Computed values

Task: estimate the PBEsol result for ZrV$_5$W$_2$ (space group No. 139).
Answer: density of states within about 0.2 eV of the Fermi level 1.527 states/eV per atom, shear modulus (Hill average) 41.95 GPa, Young's modulus (Hill average) 117.8 GPa, elastic constant C11 303.3 GPa, elastic constant C12 150.1 GPa and elastic constant C13 155.5 GPa

Task: estimate the PBEsol+D3(BJ) result for BaAuSn (space group No. 194) (ε$_{biax}$ = +0.75% in the (11$\bar{2}$0) plane).
Answer: density of states within about 0.2 eV of the Fermi level 1.005 states/eV per atom

Q: What does LAK give for IrGe$_2$ (space group No. 140)?
A: The density of states within about 0.2 eV of the Fermi level is 0.325 states/eV per atom and the energy relative to the Fm-3m structure is 175.6 meV/atom.

Q: What does r2SCAN+SOC give for Ta4N3 (space group I4/mmm)?
A: The density of states within about 0.2 eV of the Fermi level is 0.270 states/eV per atom.

Task: estimate the TPSS result for Fe$_2$CoZn (space group No. 99).
Answer: density of states within about 0.2 eV of the Fermi level 0.732 states/eV per atom, mean Fermi velocity 2.582 10⁵ m/s, spin polarisation near the Fermi level -54.94 % and largest spin moment on one atom 2.592 μB

Q: What does PBEsol give for InBSb$_2$ (space group No. 160)?
A: The density of states within about 0.2 eV of the Fermi level is 0.323 states/eV per atom.

Q: What does HSE06 give for TaVWRu (space group P4mm) (-4.5% uniaxial strain along [110])?
A: The density of states within about 0.2 eV of the Fermi level is 0.282 states/eV per atom, the mean Fermi velocity is 4.379 10⁵ m/s, the energy relative to the unstrained cell is 29.60 meV/atom and the uniaxial stress, positive in tension is -13.02 GPa.

Q: What does r²SCAN give for Mo$_6$RuAg (space group No. 200)?
A: The density of states within about 0.2 eV of the Fermi level is 1.143 states/eV per atom.

Task: estimate the r²SCAN result for MgSc$_2$Pd$_3$ (space group No. 123) (+3.6% uniaxial deformation along [110]) (remark: doubtful).
Answer: density of states within about 0.2 eV of the Fermi level 0.470 states/eV per atom

Task: estimate the r²SCAN result for Ti$_4$AuC$_2$S (space group No. 187) (in the unit cell of V$_4$AuC$_2$S).
Answer: density of states within about 0.2 eV of the Fermi level 0.598 states/eV per atom

Q: What does HSE06 give for CrB-type ScSi (space group No. 63)?
A: The density of states within about 0.2 eV of the Fermi level is 0.387 states/eV per atom and the mean Fermi velocity is 5.684 10⁵ m/s.

Task: estimate the WC result for Ta3Sn (space group Pm-3n).
Answer: density of states within about 0.2 eV of the Fermi level 1.224 states/eV per atom

Q: What does optB88-vdW give for rock-salt CdSe (ε$_{biax}$ = -1% in the (001) plane)?
A: The density of states within about 0.2 eV of the Fermi level is 0.333 states/eV per atom, the mean Fermi velocity is 3.916 10⁵ m/s, the energy relative to the unstrained cell is 1.789 meV/atom and the mean in-plane stress, positive in tension is -1.236 GPa.

Task: estimate the vdW-DF-cx result for MoPt$_2$Zn (space group No. 123) (in the unit cell of MoRh$_2$Zn).
Answer: density of states within about 0.2 eV of the Fermi level 0.616 states/eV per atom and mean Fermi velocity 4.159 10⁵ m/s

Q: What does r²SCAN give for W (space group No. 223) (ε$_{biax}$ = +1.2% in the (110) plane)?
A: The density of states within about 0.2 eV of the Fermi level is 0.293 states/eV per atom, the energy relative to the unstrained cell is 7.524 meV/atom and the mean in-plane stress, positive in tension is 6.089 GPa.

Task: estimate the r²SCAN result for Nb$_2$CSi (space group No. 44) (remark: doubtful: the cells may differ in a second way, such as a distortion that only some of them made, so their differences needn't come from the stated change).
Answer: density of states within about 0.2 eV of the Fermi level 0.272 states/eV per atom, mean Fermi velocity 2.751 10⁵ m/s, Drude plasma energy (mean over directions) 1.894 eV and resistivity times mean free path, ρλ (mean over directions) 45.68 10⁻¹⁶ Ω m²

Q: What does MGGAC give for V2CN (space group P3m1) (on the lattice of Ta2CN)?
A: The density of states within about 0.2 eV of the Fermi level is 0.623 states/eV per atom, the mean Fermi velocity is 1.322 10⁵ m/s, the spin polarisation near the Fermi level is 99.99 % and the largest spin moment on one atom is 1.976 μB.

Task: estimate the HSE06 result for ordered Mo$_{0.75}$W$_{0.25}$N (space group No. 187) (+1.6% uniaxial deformation along [11$\bar{2}$0], cell otherwise fixed).
Answer: density of states within about 0.2 eV of the Fermi level 0.376 states/eV per atom, energy relative to the unstrained cell 5.230 meV/atom and uniaxial stress, positive in tension 10.20 GPa

Q: What does PBEsol+SOC give for TiMnPb (space group No. 194) (remark: doubtful)?
A: The density of states within about 0.2 eV of the Fermi level is 0.935 states/eV per atom, the largest spin moment on one atom is 3.264 μB and the largest orbital moment on one atom, in size is 0.037 μB.

Q: What does PBEsol give for CoNi$_4$Al$_5$ (space group No. 123)?
A: The density of states within about 0.2 eV of the Fermi level is 0.465 states/eV per atom, the shear modulus (Hill average) is 78.83 GPa, the Young's modulus (Hill average) is 206.0 GPa, the elastic constant C11 is 227.6 GPa, the elastic constant C12 is 151.4 GPa and the elastic constant C13 is 154.9 GPa.

Q: What does AM05+SOC give for MgPt$_2$In (space group No. 139)?
A: The density of states within about 0.2 eV of the Fermi level is 0.256 states/eV per atom and the mean Fermi velocity is 9.464 10⁵ m/s.

Task: estimate the LAK result for ordered TiW$_{0.5}$Mo$_{0.5}$C$_2$ (space group No. 10).
Answer: density of states within about 0.2 eV of the Fermi level 0.291 states/eV per atom

Q: What does HSE12 give for AgCuAl (space group No. 164) (in the unit cell of PtCuAl)?
A: The density of states within about 0.2 eV of the Fermi level is 0.152 states/eV per atom.

Q: What does r2SCAN-L give for PdAu$_2$In (space group No. 216)?
A: The density of states within about 0.2 eV of the Fermi level is 0.334 states/eV per atom, the mean Fermi velocity is 11.45 10⁵ m/s and the energy relative to the P4/mmm structure is 27.24 meV/atom.

Task: estimate the r2SCAN+D3(BJ) result for Ta2V2W3 (space group R-3m).
Answer: density of states within about 0.2 eV of the Fermi level 0.967 states/eV per atom

Task: estimate the WC result for MgYCuZn (space group No. 216) (in the unit cell of MgScCuZn).
Answer: density of states within about 0.2 eV of the Fermi level 0.477 states/eV per atom and mean Fermi velocity 5.269 10⁵ m/s

Task: estimate the OFR2 result for Cu$_6$InSb (space group No. 187).
Answer: density of states within about 0.2 eV of the Fermi level 0.308 states/eV per atom

Task: estimate the r²SCAN result for HgMoN2 (space group P63mc).
Answer: density of states within about 0.2 eV of the Fermi level 0.211 states/eV per atom

Q: What does PBEsol+SOC give for CaNiCu2 (space group R3m)?
A: The density of states within about 0.2 eV of the Fermi level is 0.457 states/eV per atom.

Task: estimate the r²SCAN result for B1 InAs (in the unit cell of InP).
Answer: density of states within about 0.2 eV of the Fermi level 0.471 states/eV per atom, mean Fermi velocity 8.482 10⁵ m/s, Drude plasma energy (mean over directions) 7.069 eV and resistivity times mean free path, ρλ (mean over directions) 9.665 10⁻¹⁶ Ω m²

Q: What does r²SCAN give for rutile-type IrO$_2$ ((110) plane strained biaxially by -3.6%, remaining dimensions unchanged)?
A: The density of states within about 0.2 eV of the Fermi level is 0.429 states/eV per atom, the Drude plasma energy (mean over directions) is 4.096 eV, the resistivity times mean free path, ρλ (mean over directions) is 11.74 10⁻¹⁶ Ω m², the energy relative to the unstrained cell is 78.50 meV/atom and the mean in-plane stress, positive in tension is -36.18 GPa.

Experiment gives FeGe (P6/mmm) an ordered moment of 1.7 μB (for Fe, roughly).
Q: What does r²SCAN give for hexagonal FeGe?
A: The density of states within about 0.2 eV of the Fermi level is 0.505 states/eV per atom, the spin polarisation near the Fermi level is 0.56 % and the largest spin moment on one atom is 2.438 μB.